How well do first-principles methods describe Ta2Pd3Te5 (Pnma)?

Band gap
- calculated, rev-vdW-DF2: 0.00 eV
- calculated, r²SCAN+rVV10: 0.00 eV
- measured: 0.05 eV (orthorhombic Pnma layered van der Waals, single crystal, ARPES)